Calculated properties

| crystal | space group | system | functional | remark | result | lab value |
|---|---|---|---|---|---|---|
| gallium sesquisulfide(100) slab | #44 | 3.6 Å thick film | DFT-LDA | - | avg. NN distance rNN 2.198 Å; slab thickness between the outermost nuclei 2.559 Å; shortest nearest-neighbor distance 2.194 Å | - |
| ordered Mg0.5Zn0.5O | #156 | V_O⁰ defect (site 8 of 8), 48-atom supercell, elemental reference states | SevenNet-l3i5+D3(BJ) (machine-learned potential) | - | E_f 4.0 eV | - |
| HfGeO4 | I41/a | (001) surface, 10.6 Å film | DFT (PBEsol) | doubtful: it includes the strain energy of another functional's geometry | surface energy γ 1.2 J/m² | - |
| c-silicon | - | - | GFN1-xTB (tight binding) | - | theoretical widest DOS gap near the Fermi level EF 0.585 eV; theoretical occupied-unoccupied gap 0.585 eV | band gap 1.1 eV (bulk) |
| Hf3TiS8 | P2/m | neutral Ti interstitial, 24-atom cell | r2SCAN+D3(BJ) | doubtful: the moment doesn't fit the electron count, so bands are partly filled on this k-mesh | cell spin magnetic moment 0.793 Bohr magnetons; maximum local spin moment 0.356 Bohr magnetons | - |
| 4H-silicon carbide | - | - | PBEsol+D3 | - | theoretical VBM–CBM gap 2.1 eV | band gap 3.2 eV (4H, scanning tunnelling spectroscopy) |
| IrRu2Fe6Ni3 | #65 | - | r2SCAN meta-GGA | doubtful: it includes the strain energy of another functional's geometry | ΔE_mix vs. P4/mmm RuFe2Ni and P4/mmm IrFe2Ni 5.949 meV atom⁻¹ | - |
| face-centered cubic platinum(001) slab | - | 9.8 Å thick film | DFT (PBEsol) | - | workfunction 5.8 eV | Pt (Fm-3m): work function 5.65 eV (photoelectric effect and contact potential difference) |
| TaMoSe4 | P-3m1 | - | rev-vdW-DF2 | - | ΔEf -0.7 eV/atom | - |
| Na7Al3O8 | P-1 | - | DFT-LDA | - | theoretical widest DOS gap near the Fermi level EF 2.828 eV; theoretical occupied-unoccupied gap 2.828 eV | - |
| TiTaNbC3(110) slab | #107 | 6.7 Å thick film | DFT (PBE) | - | avg. NN distance rNN 2.139 Å; slab thickness between the outermost nuclei 4.576 Å; shortest nearest-neighbor distance 2.083 Å | - |
| auricupride (AuCu3) | - | (111)-oriented surface, 12.9 Å thick film | PBEsol+D3 | - | mean density of states in a window of roughly ±0.2 eV centred on EF 0.271 states/eV per atom | - |
| ordered Sn0.375Si0.125Ge0.5 | #156 | - | DFT-LDA | - | mean atomic volume 26 Å3/atom | - |
| WGeSi | Cmcm | (010) surface, 12.1 Å film | r2SCAN meta-GGA | - | workfunction 4.4 eV | - |
| NbW3S4Se4 | P3m1 | - | SCAN | - | mean density of states in a window of roughly ±0.4 eV centred on EF 0.197 states/eV per atom | - |
| GeBi2Se2Te2 | #160 | - | DFT-LDA | - | ΔEf -0.2 eV/atom | - |